Q: What does GLLB-SC give for tetragonal SiSn (space group I-4, tetragonal) ((001) plane strained biaxially by +1.6%, remaining dimensions unchanged)?
A: The harmonic mean of the directional hole effective masses is 0.113 m_e.

Task: estimate the LDA result for trigonal SrHfTeO6 (space group P312, trigonal).
Answer: effective mass of electrons 0.51 m_e

Q: What does SevenNet-0 (machine-learned potential) give for C3Si2 (space group Imma) (remark: doubtful: it relaxed to a cell whose proportions differ from the given one's by over 8%)?
A: The atomic volume is 9.2 Å^3/atom.

Task: estimate the PET-OMat-S (machine-learned potential) result for Cu3Ag3Sn2Sb2 (space group Pm).
Answer: E_form 0.07 eV atom⁻¹

Q: What does LDA give for trigonal Ru2Mn (space group P-3m1, trigonal) (remark: not the ground state; doubtful)?
A: The E_form is 0.34 eV atom⁻¹.

Task: estimate the PBEsol result for HfScCu2Si2 (space group P21/m) (-1.2% biaxial strain in the (100) plane).
Answer: atomic volume 14.8 Å^3/atom

Q: What does r2SCAN give for triclinic C15H10O2 (space group P-1, triclinic) (remark: doubtful)?
A: The effective mass of electrons is 3.43 m_e.

Q: What does PBEsol give for RuGe4 (space group P3121)?
A: The E_form is -0.13 eV atom⁻¹.

Task: estimate the SevenNet-0 (machine-learned potential) result for hexagonal FeS (space group P63/mmc, hexagonal).
Answer: atomic volume 12.5 Å^3/atom
In experiments on FeS (P-62c), the volume is 15.10 Å³/atom (diffraction).

Q: What does SevenNet-0 (machine-learned potential) give for trigonal KZnInCl6 (space group P312, trigonal)?
A: The E_form is -1.41 eV atom⁻¹.

Task: estimate the r2SCAN result for CdRhCl6 (space group R-3).
Answer: theoretical density 3.942 g/cm^3, avg. NN distance rNN 2.367 Å, unit cell dimension a 6.129 Å, cell length c 16.62 Å and mean first-shell distance at the Cl site 2.326 Å

Task: estimate the evGW0@r2SCAN result for Rb2InBiBr6 (space group Fm-3m) (on the lattice of Rb2InBiI6).
Answer: onset of the high-absorption region (α ≥ 10/μm) 3.742 eV, optical reflectance for 589 nm light 9.762 %, n at 589 nm 1.909, extinction coefficient κ (λ = 589 nm) 0.000, n at 193 nm 1.079 and extinction coefficient κ (λ = 193 nm) 1.012